Na2TeO3 (P21/c): calculated and measured properties

Volume: calculated: r²SCAN 14.39 Å³/atom; HSE 14.67 Å³/atom; rev-vdW-DF2 14.45 Å³/atom; r²SCAN+rVV10 14.04 Å³/atom | lab: 14.67 Å³/atom (diffraction)
Formation energy: calculated: HSE -1.486 eV/atom; r²SCAN+rVV10 -1.667 eV/atom; rev-vdW-DF2 -1.602 eV/atom; r²SCAN -1.626 eV/atom | lab: -1003 kJ/mol, or -1.733 eV/atom (formation enthalpy)